Compound, Space group, Case, Theory, Remark, Result, experiment
ordered Mo0.5W1.5IrCu, C222, -, GGA-PBEsol, -, bulk modulus B0 295 GPa, -
MgNbRuIr, F-43m, -, GGA-PBEsol, -, average volume per atom 15.0 Å^3/atom, -
NaCa2AlS4, I-42m, -, HSE06, doubtful: it relaxed to a cell whose proportions differ from the given one's by over 8%, electron effective mass 0.32 m_0, -
PdAuCuSn2, P3m1, -, PET-OMat-S (machine-learned potential), -, elastic stiffness c44 13.94 GPa; Poisson's ratio (Voigt–Reuss–Hill average) 0.407; polycrystalline longitudinal elastic wave velocity vl 3.315 km s⁻¹; polycrystalline transverse sound velocity 1.314 km s⁻¹; Debye temperature (elastic) 163.8 K, -
BaMnSn, P4/nmm, -, PET-OMat-S (machine-learned potential), -, Voigt–Reuss–Hill shear modulus 14.98 GPa; VRH Young's modulus 38.56 GPa; highest zone-center phonon frequency of the computed cell 156.4 cm^-1; Poisson's ratio (Voigt–Reuss–Hill average) 0.287; polycrystalline longitudinal elastic wave velocity vl 3.038 km s⁻¹; polycrystalline transverse sound velocity 1.660 km s⁻¹, -
half-Heusler TaFeSb, F-43m, +2.4% biaxial strain in the (111) plane, LDA, -, strain energy per atom 18.41 meV/atom; average of the two in-plane principal stresses (tension taken as positive) 7.356 GPa, -
Ti6BSb2, P-62m, -, MACE-MPA-0 (machine-learned potential), -, average volume per atom 16.7 Å^3/atom, -
RuGa2Al6, P-62m, -, HISS, -, mean density of states in a window of roughly ±0.2 eV centred on EF 0.192 states/eV per atom, -
Ba3NP, P6_3/mmc, -, optPBE-vdW, -, E_f -0.87 eV/atom, -
Ga2Y2BN5, Imm2, -, GGA-PBEsol, -, theoretical minimum direct band gap 0.833 eV, -
B3N2P, I-4m2, uniaxial strain ∥ [100]: +3%, GFN1-xTB (tight binding), -, average volume per atom 8.0 Å^3/atom, -
Ti3Cu2, I4/mmm, -, rVV10, -, E_f -0.08 eV/atom, -
CsLaHgBr6, P312, P = 1 GPa, r²SCAN, -, "unit cell dimension a 7.498 angstrom; c-axis length 7.256 angstrom; density 4.474 g/cm³; ⟨dNN⟩ 2.913 angstrom; ⟨dNN⟩ (La site, 6-fold coordination) 2.940 angstrom", -
ordered BaSe0.25Te0.75, Cmmm, -, HSE06, -, theoretical VBM–CBM gap 2.36 eV, -
Ba5Bi2OSe, P4/mmm, -, GGA-PBEsol, -, average volume per atom 36.6 Å^3/atom, -
Hf2BiN, P63/mmc, -, GGA-PBEsol, -, mean density of states in a window of roughly ±0.2 eV centred on EF 0.485 states/eV per atom; Voigt–Reuss–Hill shear modulus 51.60 GPa; VRH Young's modulus 138.8 GPa; elastic stiffness c11 195.8 GPa; elastic stiffness c12 144.3 GPa; elastic stiffness c13 107.5 GPa, -
TaNi2, Cmmm, -, r²SCAN, -, mean density of states in a window of roughly ±0.2 eV centred on EF 1.114 states/eV per atom, -
BaOCl, C2/m, -, HSE06+BSE, -, EB of the lowest-lying direct exciton 2.503 eV, -
Mg3Al, Fmmm, -, HSE06, -, average volume per atom 21.0 Å^3/atom, -
B8 baria, -, -, rigid-ion Morse (force field), without LO-TO splitting, ω_max(Γ) 464 cm^-1, BaO (Fm-3m): highest zone-centre phonon 146 cm⁻¹ (infrared TO mode)
Ga6AsSb5, Pmm2, -, GGA-PBEsol, -, theoretical VBM–CBM gap 0.00 eV, -
Zr3S2Se4, R3, -, LDA, -, average volume per atom 22.9 Å^3/atom, -
V4Ni, C2/m, lattice parameters set to V4Rh values, HSE06, -, theoretical VBM–CBM gap 0.00 eV, -
Cs2LiAlCl6, Fm-3m, -, evGW0@r2SCAN, -, theoretical minimum direct band gap 7.178 eV, -